DFT results

With MACE-MPA-0 (machine-learned potential), we obtain for Tl<sub>2</sub>SCl<sub>4</sub>IBr (I4mm) (remark: without LO-TO splitting) a maximum zone-center phonon frequency (no LO-TO splitting) of 271 cm⁻¹.

Calculations on Mg<sub>2</sub>Cd<sub>4</sub>S<sub>3</sub>Se<sub>3</sub> (Cm) (on the lattice of Mg2Pb4S3Se3) with HSE06 (remark: without LO-TO splitting) yield a maximum zone-center phonon frequency (no LO-TO splitting) of 314 cm⁻¹.

Calculations on ordered ScHf<sub>0.5</sub>Zr<sub>0.5</sub>Ti<sub>2</sub>Sb<sub>2</sub> (Amm2) with r2SCAN yield an average distance from Zr to its 5 nearest neighbors of 2.921 Å.

Calculations on Pb2Zn4S5Se (R3m) (on the lattice of Hg2Zn4S5Se) with HSE06 yield a mean NN distance of 2.367 Å and an average of the 4 shortest interatomic distances from the Pb site of 2.727 Å.

With PET-OMAD-S (machine-learned potential), we obtain for AgGeSiP<sub>3</sub> (Cm) a K<sub>0</sub> of 85 GPa.

With PET-OMat-S (machine-learned potential), we obtain for LiVCoAl (F-43m) a shear modulus (VRH average) of 80.84 GPa, a Young's modulus (Voigt–Reuss–Hill average) of 201.5 GPa, an elastic stiffness c11 of 225.8 GPa, an elastic stiffness c12 of 85.62 GPa, an elastic stiffness c44 of 88.91 GPa and a Poisson's ratio (Voigt–Reuss–Hill average) of 0.246.

Calculations on Sr<sub>2</sub>GaTaO<sub>6</sub> (C2/m) with PBEsol yield a V/N of 12.2 Å3/atom. Experimentally, Sr2GaTaO6 (I4/m) has a volume of 12.27 Å³/atom (298 K, diffraction).

With PET-MAD-S 1.6 (machine-learned potential), we obtain for ordered YSc<sub>0.5</sub>In<sub>0.5</sub>N<sub>2</sub> (P4/mmm) (-1.5% biaxial strain in the (001) plane) a wavenumber of the lowest-lying optical phonon at the Brillouin zone centre (negative if imaginary) of -136.5 cm⁻¹.